DFT results

Crystal & Space group & System & Method & Remark & Result & expt. \\
\hline
ordered Sr$_{1.5}$Ca$_{0.5}$Zn & P4/mmm & neutral strontium vacancy (V$_{Sr}$) (14-fold site), 24-atom cell, from the pure elements & PET-MAD-S 1.6 (machine-learned potential) & - & energy of formation 2.1 eV & - \\
YRuAl$_{11}$ & P$\bar{1}$ & neutral nitrogen at an interstitial site (N$_{i}$), 26-atom cell, from the pure elements & DFT-PBEsol & - & energy of formation -2.0 eV & - \\
AlGa$_{5}$PAs$_{2}$Sb$_{3}$ & Cm & - & DFT-r2SCAN & - & average electron effective mass 0.05 m_0 & - \\
C14 Mg$_{2}$Lu & - & - & PET-OMAD-S (machine-learned potential) & - & lowest zone-center optical phonon frequency (negative if imaginary) 50.61 1/cm & - \\
stannite-type copper cadmium tin selenide & - & iron on the tin site (Fe$_{Sn}$), 1 in 4 & DFT-HSE06 & doubtful: it includes the strain energy of another functional's geometry & ΔE$_{sub}$ 0.8 eV & - \\
Ba3Pd2Cu2 & C2/m & (010) surface, 10.9 Å film & DFT-r2SCAN & - & mean density of states in a window of roughly ±0.2 eV centred on E$_{F}$ 0.494 states/eV per atom & - \\
TiAl (titanium monoaluminide) & R$\bar{3}$m & - & PBEsol+DMFT & - & largest persistent d-electron local moment in the paramagnet 0.192 μB; instantaneous d-shell moment (maximum over sites) 1.666 μB; quasiparticle mass enhancement factor m*/m$_{b}$ 1.150 & - \\
AgP3O8 & C2/m & - & DFT-HSE06 & - & calculated min. direct gap 5.155 eV & - \\
Ga$_{6}$PAs$_{5}$ & P$\bar{4}$m2 & neutral gallium vacancy (V$_{Ga}$) (site 3 of 3), 24-atom cell & DFT-r2SCAN & - & calculated width of the largest electronic gap close to E$_{F}$ 0.942 eV; calculated ε(lowest unoccupied) − ε(highest occupied) 0.000 eV & - \\
Ti$_{6}$Ta$_{2}$Mo & P$\bar{3}$ & (11$\bar{2}$0) facet, 15.7 Å film & DFT-r2SCAN & - & workfunction 3.5 eV & - \\
Pd$_{3}$Cu$_{7}$ & C2/m & (100) facet, 6.4 Å film & MEAM (force field) & - & surface energy 1.7 J m⁻² & - \\
Pt$_{2}$CuAl$_{2}$ & P4/mbm & neutral copper vacancy (V$_{Cu}$), 30-atom cell, from the pure elements & r2SCAN+rVV10 & - & energy of formation 0.4 eV & - \\
RbNa$_{2}$Au$_{3}$Bi$_{2}$ & R$\bar{3}$m & barium on the rubidium site (Ba$_{Rb}$), 1 in 4 & DFT-PBEsol & - & ΔE$_{sub}$ -1.0 eV & - \\
Cs2SnCl4Br2 & I4/mmm & I substituting for Cl, 1 in 16 & DFT-r2SCAN & - & ΔE$_{sub}$ 1.0 eV & - \\
ZrPbO$_{4}$ & I4$_{1}$/a & (110) facet, 5.5 Å film & DFT-HSE06 & - & surface energy 1.3 J m⁻² & - \\
Ga$_{2}$AlP$_{3}$ & Cc & neutral aluminum antisite on the gallium site (Al$_{Ga}$) (site 1 of 2), 48-atom cell & DD-r2SCANH & - & calculated width of the largest electronic gap close to E$_{F}$ 2.544 eV; calculated ε(lowest unoccupied) − ε(highest occupied) 2.544 eV & - \\
NbRuAu & Cmcm & - & MS-B86bl & - & mean density of states in a window of roughly ±0.2 eV centred on E$_{F}$ 0.458 states/eV per atom & - \\
rhombohedral dibismuth triselenide & - & chlorine on the selenium site (Cl$_{Se}$) (6-fold site), 1 in 21 & rVV10 & - & ΔE$_{sub}$ -0.6 eV & - \\
L12 AuCu$_{3}$ & - & beryllium on the gold site (Be$_{Au}$), 1 in 8 & r2SCAN+SOC & doubtful & mean density of states in a window of roughly ±0.4 eV centred on E$_{F}$ 0.296 states/eV per atom & - \\
NbRhNi2 & Pmmn & (001) surface, 13.8 Å film & r2SCAN+rVV10 & - & surface energy 3.0 J m⁻² & - \\
ordered In$_{0.125}$Ga$_{0.875}$P & Amm2 & selenium on the phosphorus site (Se$_{P}$) (site 3 of 4), 1 in 16 & DFT-r2SCAN & - & ΔE$_{sub}$ 0.9 eV & - \\
ordered BaMg$_{2}$In$_{1.5}$Ga$_{0.5}$ & P$\bar{4}$m2 & neutral magnesium vacancy (V$_{Mg}$) (site 2 of 3), 30-atom cell, from the pure elements & DFT-PBEsol & - & energy of formation 1.2 eV & - \\
CsTiSeS$_{2}$ & P$\bar{1}$ & (100) facet, 16.1 Å film & HSEsol+SOC & - & electron affinity 3.7 eV & - \\
Mg$_{2}$PN$_{3}$ & Cmc2$_{1}$ & - & B3LYP & - & calculated width of the largest electronic gap close to E$_{F}$ 5.618 eV; calculated ε(lowest unoccupied) − ε(highest occupied) 5.618 eV & band gap 5.0 eV (powder, diffuse reflectance) \\